Calculated properties

Task: estimate the r²SCAN result for tetragonal ReNCl₄ [I4, tetragonal].
Answer: computed smallest direct gap 1.408 eV

Q: What does PBE0@PBE give for trigonal Y₃GaSb₄ [P3m1, trigonal] (pressure: 8 GPa) (remark: doubtful: the step to a band edge, which was taken from another method's bands, may not hold here)?
A: The computed smallest direct gap is 1.176 eV.

Task: estimate the HSE result for trigonal ZrSSe [P3m1, trigonal].
Answer: computed smallest direct gap 2.005 eV

Task: estimate the PBE0@PBE result for rhombohedral MgZnO₂ [R3m, rhombohedral] (-1% (101̄0) biaxial strain).
Answer: computed smallest direct gap 4.095 eV
When MgZnO2 (alloy, P63mc) is measured, the band gap is 4.5 eV (film).

Q: What does revPBE give for Pb2SeTe [R-3m]?
A: The computed smallest direct gap is 0.683 eV.
Experimentally, PbSe0.5Te0.5 (alloy, Fm-3m) has a band gap of 0.3 eV (300 K, optical gap).

Q: What does optB86b-vdW give for tetragonal InAlSb₂ [P4̄m2, tetragonal]?
A: The computed smallest direct gap is 0.505 eV.

Q: What does PBE0@PBE give for tetragonal Al₄AsSb₃ [I4̄2m, tetragonal] (+1.2% (001) biaxial strain)?
A: The computed smallest direct gap is 2.103 eV.

Task: estimate the GGA-PBEsol result for CdZn3Se4 [Pm].
Answer: computed smallest direct gap 0.941 eV
Experiment gives CdZn3Se4 (alloy, F-43m) a band gap of 2.46 eV (film, 15 K, photoluminescence).

Task: estimate the PBE0 result for Cu2GaAlO4 [P-3m1] (+2% biaxial strain in the (0001) plane).
Answer: computed smallest direct gap 4.715 eV

Q: What does r²SCAN give for monoclinic YNbO₄ [P2₁, monoclinic] (+0.75% [001] uniaxial strain)?
A: The computed smallest direct gap is 3.391 eV.
In experiments on unstrained YNbO4 (monoclinic fergusonite, C2/c), the band gap is 4.55 eV (powder, UV-vis diffuse reflectance).

Q: What does GGA-PBEsol give for trigonal MgZn₅O₆ [P3m1, trigonal] (+1% (0001) biaxial strain)?
A: The computed smallest direct gap is 0.787 eV.

Q: What does DFT-LDA give for hexagonal WMoS₄ [P6̄m2, hexagonal] (+1% (0001) biaxial strain)?
A: The computed smallest direct gap is 1.493 eV.
Measurements on unstrained Mo0.5W0.5S2 (alloy, P63/mmc) find a smallest direct gap of 1.86 eV (300 K, A exciton transition energy, exciton binding not added).

Q: What does r2SCAN+rVV10 give for orthorhombic CdHgPCl [Pmm2, orthorhombic] (+1.2% (010) biaxial strain)?
A: The computed smallest direct gap is 1.443 eV.

Task: estimate the r²SCAN result for Cu2ZnSnS4 [I-42m] (+0.8% uniaxial strain along [001]).
Answer: computed smallest direct gap 0.362 eV

Task: estimate the GGA-PBEsol result for Mg2ZnO3 [P-3m1] (-0.75% biaxial strain in the (0001) plane).
Answer: computed smallest direct gap 3.179 eV

Task: estimate the GGA-PBEsol result for w-BN [P63mc] (+1.5% uniaxial strain along [0001]).
Answer: computed smallest direct gap 8.083 eV
When BN (hexagonal layered, P63/mmc) is measured, the smallest direct gap is 6.36 eV (film, 300 K, photocurrent excitation spectroscopy).

Task: estimate the GFN1-xTB (tight binding) result for 27R-SiC [R3m] (+1% biaxial strain in the (0001) plane).
Answer: computed smallest direct gap 3.119 eV
As measured, unstrained SiC (cubic, F-43m) has a smallest direct gap of 6.0 eV (300 K).

Task: estimate the HSE result for monoclinic In₂Ga₃Sb₅ [C2, monoclinic].
Answer: computed smallest direct gap 0.228 eV
As measured, Ga0.6In0.4Sb (alloy, F-43m) has a band gap of 0.4 eV (polycrystal, 300 K, electrical and optical).

Q: What does HSEsol give for trigonal In₃GaSe₃S [P3m1, trigonal] (-3% (0001) biaxial strain)?
A: The computed smallest direct gap is 1.723 eV.

Task: estimate the HSE06@PBE result for CsPbF3 [Pm-3m] (on the lattice of CsCaF3).
Answer: computed smallest direct gap 2.271 eV

Task: estimate the HSE06@PBE result for monoclinic In₃AlN₄ [Cm, monoclinic] (+1.5% (001) biaxial strain).
Answer: computed smallest direct gap 1.298 eV

Task: estimate the PBE0 result for wurtzite InP [P6₃mc, hexagonal].
Answer: computed smallest direct gap 2.367 eV
As measured, InP (P63mc) has a band gap of 1.42 eV (nanostructure, 300 K, photoluminescence).

Q: What does GGA-PBEsol give for rhombohedral LiSbOTe [R3m, rhombohedral]?
A: The computed smallest direct gap is 1.458 eV.

Q: What does GGA-PBEsol give for orthorhombic CdZnP₄ [F222, orthorhombic]?
A: The computed smallest direct gap is 1.517 eV.

Q: What does r²SCAN give for HfSnO4 [Cmmm] (-2.4% uniaxial strain along [100])?
A: The computed smallest direct gap is 3.232 eV.

Task: estimate the GW (G0W0 from PBE) result for delafossite AgAlO₂ [R3̄m, rhombohedral].
Answer: computed smallest direct gap 4.107 eV

Q: What does HSE06@PBE give for LaY3O6 [R3] (+2.4% biaxial strain in the (0001) plane)?
A: The computed smallest direct gap is 5.772 eV.

Task: estimate the GGA-PBE result for wurtzite AlN (-0.75% (0001) biaxial strain).
Answer: computed smallest direct gap 4.207 eV
Experimentally, unstrained AlN (2H, P63mc) has a band gap of 6.2 eV (300 K).

Task: estimate the DFT-LDA result for monoclinic GeSiN₂O [Cm, monoclinic].
Answer: computed smallest direct gap 3.288 eV

Q: What does PBE0@PBE give for orthorhombic Si₂CN₄ [Aea2, orthorhombic] (+3.6% (001) biaxial strain)?
A: The computed smallest direct gap is 6.352 eV.

Q: What does PBE0@PBE give for orthorhombic W₃TeO₁₂ [Pmmm, orthorhombic]?
A: The computed smallest direct gap is 3.476 eV.

Task: estimate the GW (G0W0 from LDA) result for wurtzite BeTe (-2.4% (0001) biaxial strain).
Answer: computed smallest direct gap 4.042 eV
When unstrained BeTe (F-43m) is measured, the smallest direct gap is 4.2 eV.